Calculated properties

[MACE-MPA-0 (machine-learned potential)] orthorhombic TaNbRh6Co6Al2 in Imm2: shear modulus (Hill average) = 68.00 GPa, Young's modulus (Hill average) = 184.1 GPa, highest zone-centre vibration of the computed cell = 298.0 cm⁻¹, energy of mixing from TaRh3Co3Al and NbRh3Co3Al in the Amm2 structure = -0.731 meV/atom, Poisson's ratio (Hill average) = 0.353, longitudinal speed of sound in a polycrystal = 5.461 km/s
[r2SCAN meta-GGA] trigonal Ag2Cu5Al5 intermetallic in P3m1: density of states within about 0.4 eV of the Fermi level = 0.299 states/eV per atom
[HISS] rhombohedral MgSc4Ir2Cu intermetallic in R-3m, neutral vacancy on the iridium sublattice (VIr), periodic cell with 32 atoms: density of states within about 0.4 eV of the Fermi level = 0.478 states/eV per atom
[r2SCAN meta-GGA] tetragonal Tl2MnCl2Br4 in I4/mmm: lattice constant a = 7.235 Å, lattice constant c = 9.864 Å
[r2SCAN meta-GGA] orthorhombic europium iodide (EuI2) in Pnma, (100)-oriented surface, t_film = 12.1 Å: ionization energy = 4.21 eV
[HSE06 hybrid DFT] orthorhombic Nb6Mo5Pt intermetallic in Immm: density of states within about 0.4 eV of the Fermi level = 0.437 states/eV per atom
[HSE06 hybrid DFT] BaMgAgGe2 in I-4m2, (100) surface, 9.0 Å film: work function = 3.32 eV
[SCAN+rVV10] rhombohedral HfNbVMoO6 in R3 (remark: doubtful: it includes the strain energy of another functional's geometry): energy of mixing from HfV2MoO6 and HfNb2MoO6 in the R3 structure = 0.392 meV/atom
[DFT (PBEsol)] Ba3SrPt3 in R-3: bulk modulus = 35 GPa
[HSE06 hybrid DFT] Sc8Ta in I4/mmm: calculated band gap = 0.00 eV
[HSE06 hybrid DFT] monoclinic Au2InSbO4 in P2/m: calculated band gap = 1.95 eV
[r²SCAN+rVV10] hexagonal GeSb4Te7 in P-3m1: lattice constant a = 4.269 Å, lattice constant c = 24.13 Å; vs measured: a = 4.21, c = 23.65 Å (hexagonal)
[HSE06 hybrid DFT] rhombohedral rubidium potassium lead iodide (RbKPb2I6) in R3, neutral potassium self-interstitial (K_i), relative to the pure elements, supercell of 30 atoms (remark: doubtful: it includes the strain energy of another functional's geometry): formation energy = -0.50 eV
[HSE06 hybrid DFT] trigonal hafnium niobium aluminum carbide (Hf3NbAl2C2) in P3m1, neutral carbon self-interstitial (C_i), relative to the pure elements, supercell of 32 atoms (remark: doubtful: it includes the strain energy of another functional's geometry): formation energy = 1.52 eV
[r²SCAN+D3(BJ)-ATM] tetragonal gallium telluride (Ga2Te5) in I4/m: calculated widest gap near the Fermi level = 1.294 eV, calculated gap between filled and empty levels = 1.294 eV; vs measured: Ga2Te5 (I4/m): smallest direct gap 1.36 eV (film, optical absorption corrected for scattering)
[HSE06 hybrid DFT] KThCuS3 in Cmcm, neutral Cu vacancy, 36-atom cell: calculated widest gap near the Fermi level = 2.536 eV, calculated gap between filled and empty levels = 0.286 eV, net spin moment of the cell = 1 μB, largest spin moment on one atom = 0.312 μB; vs measured: undoped KThCuS3 (Cmcm): optical gap 2.95 eV (at an unstated temperature, by optical spectroscopy)
[r2SCAN meta-GGA] rhombohedral CaLaAsSe in R3m, neutral vacancy on the selenium sublattice (VSe), periodic cell with 28 atoms: mean outward shift of the defect site's first shell of neighbours = 0.097 Å, largest shift of a host atom = 0.114 Å
[HSE06 hybrid DFT] triclinic Mg4Al2Ta2SeN7 in P1, large pair separation: calculated widest gap near the Fermi level = 2.741 eV, calculated gap between filled and empty levels = 1.085 eV
[r2SCAN meta-GGA] tetragonal NbAgIn2 intermetallic in P4/mmm, copper-for-silver substitution (CuAg), 1 of 8 replaced: density of states within about 0.4 eV of the Fermi level = 0.312 states/eV per atom
[r2SCAN meta-GGA] tetragonal strontium lead sulfide (Sr4PbS5) in I4/m, (110)-oriented surface, t_film = 6.7 Å: ionization energy = 4.20 eV
[HSE06 hybrid DFT] Y2PdAuAl4 in Amm2, (010) surface, 4.3 Å film: work function = 3.90 eV
[MACE-MPA-0+D3(BJ) (machine-learned potential)] trigonal Ga4Al2P3Sb3 in P3m1, zinc-for-gallium substitution (ZnGa) (site 4 of 4), 1 of 12 replaced: substitution energy = 0.11 eV
[r2SCAN meta-GGA] Ba4Ta2O9 in P63/m, Bi substituting for Ba (site 3 of 3), 1 in 8: substitution energy = 5.70 eV
[r²SCAN+D3(BJ)] MoReS3Se in Cm: formation energy = -0.67 eV/atom